{"formula": "Ra2Pd2Ag", "sg": "Immm", "xc": "r2SCAN+rVV10", "volume [Å³ per atom]": 27.8}
{"formula": "NaAlGe", "sg": "P4/nmm", "xc": "PBEsol", "volume [Å³ per atom]": 21.0, "expt.": "volume 21.46 Å³/atom (diffraction)"}
{"formula": "Na5CaGeSb", "sg": "P-6m2", "xc": "r²SCAN", "volume [Å³ per atom]": 28.4}
{"formula": "perovskite potassium copper fluoride", "sg": "I4/mcm", "xc": "r2SCAN+rVV10", "volume [Å³ per atom]": 13.0, "expt.": "volume 13.48 Å³/atom (diffraction)"}
{"formula": "LiBaSn3", "sg": "I4mm", "xc": "r²SCAN", "volume [Å³ per atom]": 28.9}
{"formula": "Mg2CdIn", "sg": "Fm-3m", "xc": "r²SCAN", "volume [Å³ per atom]": 21.8}
{"formula": "NbOBr2", "sg": "C2", "xc": "optB86b-vdW", "volume [Å³ per atom]": 22.9}
{"formula": "LaBiO2Cl2", "sg": "P4/nmm", "xc": "r2SCAN+D4", "volume [Å³ per atom]": 19.0}